First-principles data

According to hybrid DFT (HSE06), the (11-20) surface of LaAuSn (P6₃mc) (7.1 Å thick film) has a work function of 3.82 eV.

According to DFT (PBEsol), a neutral nitrogen interstitial (Nᵢ) in Nb₃Mo₃SnGe (R3) (simulation box of 32 atoms) has a density of states within about 0.4 eV of the Fermi level of 0.464 states/eV per atom.

At the DFT-LDA level, neutral copper on the gold site (Cu(Au)) (next to 1 Au, 1 Cu and 6 Sn) in CoAu₂CuSn₄ (P3m1) (simulation box of 32 atoms) shows a density of states within about 0.4 eV of the Fermi level of 0.509 states/eV per atom.

According to PET-OMat-S (machine-learned potential), Pt₂Cu₅Ge (Pbam) has an energy of formation of -0.18 eV per atom.

According to DFT (r2SCAN), a film with its surfaces parallel to the (11-20) planes of Mg₂InN (~8 Å thick, indexed on the ordered crystal's axes) has a work function of 3.84 eV.

At the DFT (r2SCAN) level, indium at the magnesium position (In(Mg)) (site 1 of 3) in Mg₂ZnO₃ (Cmmm) (site fraction 1/16) shows a theoretical widest gap near the Fermi level of 2.523 eV and a theoretical gap between filled and empty levels of 0.000 eV.

At the DFT (r2SCAN) level, the (100) surface of Ti3Sn2N5 (C2/m) (20.0 Å film) shows a work function of 3.79 eV.

At the v2-sregTM level, the (1 0 0) surface of HfTiCu (P4/nmm) (7.6 Å thick film) shows a density of states within about 0.2 eV of the Fermi level of 1.087 states/eV per atom.

According to vdW-DF3-opt1, the (010) surface of CaCuIn2 (Cmcm) (16.0 Å film) has a density of states within about 0.2 eV of the Fermi level of 0.349 states/eV per atom.

Experimentally, MnCu2Al (Fm-3m) has an ordered moment of 3.7 μB (for Mn, 77 K, neutron diffraction). According to r2SCAN+SOC, MnCu₂Al Heusler alloy has a density of states within about 0.2 eV of the Fermi level of 0.288 states/eV per atom, a largest spin moment on one atom of 3.729 μB and a largest orbital moment on one atom, in size of 0.004 μB.

According to Stillinger-Weber (force field), the (1 0 0) surface of CdHg₂Zn₂Se₅ (I-4m2) (8.3 Å thick film) has a surface energy of 0.72 J/m².

At the r2SCAN+SOC level, the (0 1 0) surface of SrLaGa₂ (P2₁/m) (8.7 Å thick film) shows a work function of 2.79 eV.

According to DFT (PBEsol), Fe substituting for Rh in Rh6B2Sn3Bi2 (P-62m) (1 in 12) has a density of states within about 0.4 eV of the Fermi level of 0.438 states/eV per atom.

According to DFT (r2SCAN), a neutral missing oxygen atom (v(O)) (site 3 of 3) in UCd₂O₅ (C2/c) (32-site supercell, all Δμ = 0 relative to the elemental phases) (remark: doubtful: it includes the strain energy of another functional's geometry) has a defect formation energy of 3.57 eV.

According to DFT (PBEsol), neutral nickel on the scandium site (Ni(Sc)) in Sc₂NiAl₈ (P4/mmm) (44-site supercell, all Δμ = 0 relative to the elemental phases) has a defect formation energy of 1.88 eV.

According to r2SCAN+rVV10, a neutral missing platinum atom (v(Pt)) in RuPtNi₂Al₄ (P4mm) (simulation box of 32 atoms) has a density of states within about 0.4 eV of the Fermi level of 0.381 states/eV per atom.

According to r2SCAN+D3(BJ)-ATM+SOC, Zr2Rh2In (P4/mbm) has a theoretical band gap of 0.00 eV.

At the MACE-MPA-0 (machine-learned potential) level, Fe5Pt4Ni7 (Pmmm) shows a bulk modulus of 203 GPa.

At the DFT (PBEsol) level, sodium at the niobium position (Na(Nb)) in L12 NbRh₃ (with 12.5% sodium) shows a density of states within about 0.4 eV of the Fermi level of 0.724 states/eV per atom.

According to hybrid DFT (HSE06), MgLa₂Au₃Ga₄ (P-4m2) has a density of states within about 0.4 eV of the Fermi level of 0.410 states/eV per atom.

At the BEEF-vdW level, the (1 0 0) surface of CaRh₂Al₂ (P4/mbm) (7.4 Å thick film) shows a surface energy of 1.75 J/m².

According to r2SCAN+D3(BJ), a neutral missing sulfur atom (v(S)) in SnPt₂SSe₅ (P3m1) (simulation box of 36 atoms) has a mean outward shift of the defect site's first shell of neighbours of 0.093 Å and a largest shift of a host atom of 0.200 Å.

According to r2SCAN+rVV10, neutral cobalt on the zirconium site (Co(Zr)) (next to 8 Co and 6 Zr) in Zr₃Co₂Zn (P4/mmm) (simulation box of 24 atoms) (remark: doubtful: the cells may be in different spin or electronic states, so their differences needn't come from the stated change) has a density of states within about 0.4 eV of the Fermi level of 0.618 states/eV per atom and a net spin moment of the cell of 10.47 μB.

According to PET-MAD-S 1.6 (machine-learned potential), Sr3CaSc2Ag8Ge6 (Fmm2) has an energy of formation of -0.36 eV per atom.